We ran r2SCAN on WFe<sub>2</sub>Ni in P4/mmm (at 2.5 GPa) and found that its lattice constant a is 3.591 Å, its lattice constant c is 3.640 Å, its density is 12.53 g/cm³ and its mean distance to the nearest neighbour is 2.539 Å. We ran r2SCAN on W2Ru3Ir3 in Amm2 and found that its lattice constant a is 4.367 Å, its lattice constant b is 5.481 Å, its lattice constant c is 9.502 Å, its density is 18.22 g/cm³ and its mean distance to the nearest neighbour is 2.691 Å. When LaNiN2 in P4/mmm is calculated with r2SCAN, the lattice constant a is 3.820 Å, the lattice constant c is 3.594 Å, the density is 7.143 g/cm³, the mean distance to the nearest neighbour is 2.088 Å and the mean distance from N to its 2 nearest neighbours is 1.910 Å. We ran r2SCAN on NaBa2AgBr6 in R3 and found that its lattice constant a is 7.785 Å, its lattice constant c is 19.91 Å, its density is 4.218 g/cm³ and its mean distance to the nearest neighbour is 2.943 Å. We ran r2SCAN on InGaTe in P3m1 (+1% uniaxial strain along [0001]) and found that its lattice constant a is 4.210 Å, its lattice constant c is 5.379 Å, its density is 6.279 g/cm³, its mean distance to the nearest neighbour is 2.940 Å, its shortest distance from In to its first shell of neighbours is 3.004 Å and its longest distance from In to its first shell of neighbours is 3.158 Å. We ran r2SCAN on dihafnium sulfide (Hf<sub>2</sub>S) in P6<sub>3</sub>/mmc (+1.5% biaxial strain in the (0001) plane) and found that its lattice constant a is 3.433 Å, its lattice constant c is 11.63 Å, its density is 10.89 g/cm³, its mean distance to the nearest neighbour is 2.636 Å, its shortest distance from S to its first shell of neighbours is 2.636 Å and its longest distance from S to its first shell of neighbours is 2.636 Å. When unstrained Hf2S (P63/mmc) is measured, a = 3.37, c = 11.79 Å (X-ray diffraction) and the density is 11 g/cm³ (x-ray). We ran r2SCAN on Ba<sub>2</sub>ZnAl<sub>7</sub> in P-4m2 and found that its lattice constant a is 4.535 Å, its lattice constant c is 11.36 Å, its density is 3.759 g/cm³ and its mean distance to the nearest neighbour is 2.861 Å. When ordered MgSe<sub>0.5</sub>Te<sub>0.5</sub> in I-42d (at 1.5 GPa) is calculated with r2SCAN, the lattice constant a is 6.137 Å, the lattice constant c is 12.22 Å, the density is 3.682 g/cm³, the mean distance to the nearest neighbour is 2.608 Å, the shortest distance from Mg to its first shell of neighbours is 2.559 Å and the longest distance from Mg to its first shell of neighbours is 2.755 Å. We ran r2SCAN on Bi2O2S in Pnnm (at 8 GPa) and found that its lattice constant a is 3.761 Å, its lattice constant b is 11.65 Å, its lattice constant c is 3.760 Å, its density is 9.721 g/cm³, its mean distance to the nearest neighbour is 2.441 Å and its shortest distance from S to its first shell of neighbours is 3.122 Å. In the lab, Bi2O2S (Pnnm) shows a = 3.874 Å (X-ray diffraction, on the paper's own axes). We ran r2SCAN on WPtCd in P4/nmm (-1.5% biaxial strain in the (001) plane) and found that its lattice constant a is 2.758 Å, its lattice constant c is 13.09 Å, its density is 16.39 g/cm³, its mean distance to the nearest neighbour is 2.738 Å, its shortest distance from Cd to its first shell of neighbours is 2.758 Å and its longest distance from Cd to its first shell of neighbours is 3.280 Å. We ran r2SCAN on half-Heusler TiPtGe in F-43m (at 12 GPa) and found that its lattice constant a is 5.828 Å, its density is 10.59 g/cm³, its mean distance to the nearest neighbour is 2.524 Å, its shortest distance from Ge to its first shell of neighbours is 2.524 Å, its longest distance from Ge to its first shell of neighbours is 2.524 Å and its change in volume is -6.000 %. Experiment gives TiPtGe (F-43m) at ambient pressure a = 5.935 Å (powder, diffraction). We ran r2SCAN on ordered ZnS<sub>0.25</sub>Te<sub>0.75</sub> in P3m1 and found that its lattice constant a is 4.198 Å, its lattice constant c is 13.77 Å, its density is 5.343 g/cm³ and its mean distance to the nearest neighbour is 2.527 Å. We ran r2SCAN on lithium peroxide (LiO) in C2/m (-3.6% uniaxial strain along [010]) and found that its lattice constant a is 5.722 Å, its lattice constant b is 3.352 Å, its lattice constant c is 3.887 Å, its density is 2.211 g/cm³, its mean distance to the nearest neighbour is 1.718 Å and its shortest distance from O to its first shell of neighbours is 1.514 Å. Measurements on unstrained LiO (P63/mmc) find a density of 2.297 g/cm³. When Al<sub>2</sub>PBi in I-42d (+1.5% uniaxial strain along [001]) is calculated with r2SCAN, the lattice constant a is 5.883 Å, the lattice constant c is 11.85 Å, the density is 4.760 g/cm³, the mean distance to the nearest neighbour is 2.484 Å, the shortest distance from Bi to its first shell of neighbours is 2.723 Å and the longest distance from Bi to its first shell of neighbours is 2.723 Å. When Ga<sub>3</sub>AlN<sub>2</sub>P<sub>2</sub> in Cmm2 is calculated with r2SCAN, the lattice constant a is 7.018 Å, the lattice constant b is 7.056 Å, the lattice constant c is 4.940 Å, the density is 4.427 g/cm³ and the mean distance to the nearest neighbour is 2.073 Å. We ran r2SCAN on Mg<sub>4</sub>ZnS<sub>2</sub>Se<sub>3</sub> in Imm2 (+0.75% biaxial strain in the (001) plane) and found that its lattice constant a is 4.115 Å, its lattice constant b is 20.59 Å, its lattice constant c is 5.711 Å, its density is 3.182 g/cm³, its mean distance to the nearest neighbour is 2.455 Å and its shortest distance from Se to its first shell of neighbours is 2.483 Å. We ran r2SCAN on ScIn<sub>2</sub>N<sub>3</sub> in P3m1 and found that its lattice constant a is 3.518 Å, its lattice constant c is 8.544 Å, its density is 5.742 g/cm³, its mean distance to the nearest neighbour is 2.133 Å, its shortest distance from In to its first shell of neighbours is 2.162 Å and its longest distance from In to its first shell of neighbours is 2.179 Å. We ran r2SCAN+D3(BJ) on δ-gallium selenide in P6<sub>3</sub>mc (+2% uniaxial strain along [1-100]) and found that its lattice constant a is 3.807 Å, its lattice constant c is 32.04 Å, its density is 4.973 g/cm³, its mean distance to the nearest neighbour is 2.445 Å, its shortest distance from Se to its first shell of neighbours is 2.459 Å and its longest distance from Se to its first shell of neighbours is 2.475 Å. In experiments on unstrained GaSe (4-layer polytype, P63mc), a = 3.755, c = 31.99 Å (crystal structure determination). In experiments on unstrained GaSe (hexagonal, layered), the density is 5.03 g/cm³. When BeHgZnS<sub>3</sub> in Imm2 (-0.75% biaxial strain in the (100) plane) is calculated with r2SCAN, the lattice constant a is 3.761 Å, the lattice constant b is 3.720 Å, the lattice constant c is 16.64 Å, the density is 5.296 g/cm³, the mean distance to the nearest neighbour is 2.272 Å and the shortest distance from Hg to its first shell of neighbours is 2.529 Å. When LiSnBr<sub>3</sub> in P2<sub>1</sub>/m is calculated with r2SCAN, the lattice constant a is 7.247 Å, the lattice constant b is 4.345 Å, the lattice constant c is 10.22 Å, the density is 3.772 g/cm³, the mean distance to the nearest neighbour is 2.669 Å and the β of the conventional cell is 90.77 °. When Ga2Se2Te in I41md (-3% uniaxial strain along [001]) is calculated with r2SCAN, the lattice constant a is 7.381 Å, the lattice constant c is 10.50 Å, the density is 4.936 g/cm³, the mean distance to the nearest neighbour is 2.442 Å, the shortest distance from Se to its first shell of neighbours is 2.409 Å and the longest distance from Se to its first shell of neighbours is 2.470 Å. When unstrained Ga2Se2Te (I41md) is measured, a = 7.261, c = 10.72 Å (diffraction). When Hf<sub>2</sub>MoSiC<sub>4</sub> in P3m1 (+2.25% uniaxial strain along [1-100]) is calculated with r2SCAN, the lattice constant a is 3.393 Å, the lattice constant c is 11.22 Å, the density is 7.973 g/cm³, the mean distance to the nearest neighbour is 2.002 Å, the shortest distance from C to its first shell of neighbours is 1.888 Å and the longest distance from C to its first shell of neighbours is 2.207 Å. We ran HSE06 on SnTaNbO<sub>6</sub> in Cm (+1% biaxial strain in the (001) plane) and found that its lattice constant a is 10.05 Å, its lattice constant b is 3.877 Å, its lattice constant c is 7.659 Å, its density is 5.962 g/cm³, its mean distance to the nearest neighbour is 1.904 Å and its shortest distance from Sn to its first shell of neighbours is 2.181 Å. We ran r2SCAN on LaTiPt2Zn in I-4m2 and found that its lattice constant a is 4.070 Å, its lattice constant c is 11.98 Å, its density is 10.75 g/cm³ and its mean distance to the nearest neighbour is 2.718 Å.